Compound, Symmetry, Theory, Remark, Result, expt.
molybdic oxide-II, "P21/m, monoclinic", r2SCAN+rVV10, -, density 4.84 g/cm³; energy above competing phases 24 meV/atom; cohesive energy 5.71 eV/atom, "MoO3 (Pnma): density = 4.7 g/cm³ (298 K); MoO3 (orthorhombic, Pnma): cohesive energy = 2136 kJ/mol, or 5.535 eV per atom (atomization energy at 0 K)"
RbFeF4 (rubidium iron tetrafluoride), "Pbcn, orthorhombic", r2SCAN+U, -, calculated band gap 3.60 eV, -
CaThH6, R-3m, r2SCAN meta-GGA, -, density 5.85 g/cm³; energy above competing phases 11 meV/atom; cohesive energy 3.35 eV/atom; states at Fermi level 0.03 per eV per atom, -
CeIn3Rh4, "Cmmm, orthorhombic", DFT (PBE), -, shear modulus 21 GPa; Young's modulus 60 GPa, -
F15Sc2V3, "Pmm2, orthorhombic", r2SCAN+U, -, volume 15.8 Å³ per atom, -
MnHfO3, R-3c, r2SCAN+U, -, energy of formation -3.08 eV per atom, -
Ca4Sb4Sr, "Cmce, orthorhombic", HSE06 hybrid DFT, -, calculated least direct gap 0.84 eV, -
perovskite mercury titanate, "R-3c, rhombohedral", r2SCAN meta-GGA, -, density 8.62 g/cm³; energy above competing phases 73 meV/atom; cohesive energy 4.82 eV/atom, -
Lu2TeO6 (lutetium tellurate), "Pnnm, orthorhombic", HSE06 hybrid DFT, -, calculated least direct gap 5.24 eV; density 7.33 g/cm³; energy above competing phases 41 meV/atom, -
Ag3Cs3Sb2, "R-3m, rhombohedral", r2SCAN meta-GGA, -, energy of formation -0.43 eV per atom, -
GaGd3O6, "Cmc21, orthorhombic", r2SCAN meta-GGA, -, density 7.64 g/cm³; energy above competing phases -9 meV/atom; cohesive energy 6.54 eV/atom, -
Cm3NCl6, P-1, r2SCAN+rVV10, the magnetic order is undecided, largest atomic moment 6.37 μB; magnetisation 0.00 T; lead of parallel spins over the best other order -12 meV per magnetic atom, -
PbTe2Tl2, "R-3m, rhombohedral", HSE06 hybrid DFT, -, calculated least direct gap 0.28 eV, -
BaFe2Se4, "I4/m, tetragonal", HSE06 hybrid DFT, -, net moment 0.00 μB per atom, -
Ba2P2STh, "P-3m1, trigonal", r2SCAN+rVV10, -, energy of formation -1.86 eV per atom, -
BrH2Na3O2, "P21/m, monoclinic", DFT (PBE), -, energy of formation -1.36 eV per atom, -
Se2SrTeZr, "Pnma, orthorhombic", HSE06 hybrid DFT, -, calculated least direct gap 0.45 eV, -
Br6K2Ni, "Fm-3m, cubic", r2SCAN+rVV10, -, density 4.08 g/cm³; energy above competing phases 41 meV/atom; cohesive energy 2.83 eV/atom, -
CeF7Sn, "P21, monoclinic", r2SCAN+U, the magnetic order is undecided, largest atomic moment 0.94 μB; magnetisation 0.08 T; lead of parallel spins over the best other order -1 meV per magnetic atom, -
Lu2O7Pb2, "Fd-3m, cubic", r2SCAN meta-GGA, -, net moment 0.00 μB per atom, -
AgF4, "R-3m, rhombohedral", DFT (PBE), -, volume 19.1 Å³ per atom, -
ClCrTe, "P3m1, trigonal", r2SCAN+rVV10, -, volume 24.7 Å³ per atom, -
FLuS, "P4/nmm, tetragonal", r2SCAN meta-GGA, -, bulk modulus 122 GPa, -
Sb2SnTe4, "R-3m, rhombohedral", HSE06 hybrid DFT, -, calculated least direct gap 0.27 eV, -
Gd2Tl, "P63/mmc, hexagonal", r2SCAN meta-GGA, -, calculated band gap 0.00 eV, -
ErGe4Ir3Rh3, "P-6m2, hexagonal", r2SCAN meta-GGA, -, energy of formation -0.66 eV per atom, -
ErN2Y, "R-3m, rhombohedral", r2SCAN+rVV10, -, energy of formation -2.09 eV per atom, -
ZnNi2F6, P42/mnm, r2SCAN meta-GGA, -, net moment 0.00 μB per atom, -
BaMg2Sb2, "P-3m1, trigonal", r2SCAN+rVV10, -, volume 32.1 Å³ per atom, volume = 31.92 Å³/atom (diffraction)
RbSnBr3, R3c, a fit to the RPA's screening (on r2SCAN's bands), -, inverse range of the screening 1.10 Å⁻¹, -
CrMnO4Zn, "C2221, orthorhombic", r2SCAN meta-GGA, -, density 5.36 g/cm³; cohesive energy 4.91 eV/atom, "CrMnO4Zn (I41/amd): density = 5180 kg/m³, or 5.18 g/cm³"
SrSm2BeO5, Pna21, HSE06 hybrid DFT, -, energy of formation -3.22 eV per atom, -